DFT results

At the r2SCAN meta-GGA level, gallium phosphate (GaPO4) (P6_222, No. 180) shows a calculated VBM–CBM gap of 5.16 eV. Experiment gives GaPO4 (P3121) a band gap of 7.1 eV.

At the r2SCAN meta-GGA level, Ba4Ga6O12S (I-43m, No. 217) shows a theoretical density of 4.275 g/cm^3, an avg. NN distance rNN of 2.034 Å, an a of 9.746 Å and a mean distance d_avg of the 3 nearest atoms from the Ba site of 2.644 Å.

According to r2SCAN meta-GGA, MgP4O8 (P-1, No. 2) has a heat of formation of -1.56 eV per atom.

At the HSE06 hybrid DFT level, FeBi2F8 (C2/m) (+1.5% biaxial strain in the (001) plane, other dimensions held) shows a magnetization M of 0.36 μB per atom.

According to mBEEF, Ca4Hf3O10 (I4/mmm, No. 139) has a heat of formation of -3.50 eV per atom.

At the r2SCAN meta-GGA level, La4SnSe3 (I4/mmm, No. 139) (-1.5% axial strain in the [110] direction) shows a mean lateral strain ε_lat of 0.481 %.

At the GAM level, CuZn2P2O8 (P-1) (-3.6% biaxial strain in the (100) plane) shows a largest atomic spin magnetic moment of 0.576 μB.

At the r2SCAN+rVV10 level, CoRuAgCu (Pmm2, No. 25) shows a calculated VBM–CBM gap of 0.00 eV.

At the GGA-PBEsol level, Pb5SnSe3S3 (P4/mmm, No. 123) shows a bulk elastic modulus of 57 GPa.

According to r2SCAN meta-GGA, BaHgZn2 (R3m) has a heat of formation of -0.27 eV per atom.

At the GW (G0W0@HSE06) level, Li2MoS4 (Fd-3m, No. 227) shows a calculated lowest direct band-gap energy E_dir of 2.124 eV.

At the rev-vdW-DF2 level, TaSiC2 (R3m, No. 160) shows a volume of 12.7 Å³/atom.

According to r2SCAN meta-GGA, ordered GdNi4Sn0.5Ge0.5 (Immm, No. 71) has a mean density of states in a window of roughly ±0.4 eV centred on EF of 0.694 states/eV per atom, a spin polarization ratio near the Fermi energy of 5.56 % and a largest atomic spin magnetic moment of 7.082 μB.

According to r2SCAN meta-GGA, ordered Sr0.5Ca0.5AuGa (P-3m1, No. 164) (-1% axial strain in the [0001] direction) has a calculated VBM–CBM gap of 0.00 eV.

At the r2SCAN meta-GGA level, 2H-WSe2 (P63/mmc) (+2.25% shear strain between [11-20] and [1-100]) (remark: doubtful) shows an average electron effective mass of 0.51 m_e.

According to r2SCAN meta-GGA, SrCu2GeS4 (P3_221, No. 154) has a volume of 20.7 Å³/atom. In experiments on SrCu2GeS4 (P32), the volume is 20.81 Å³/atom (diffraction).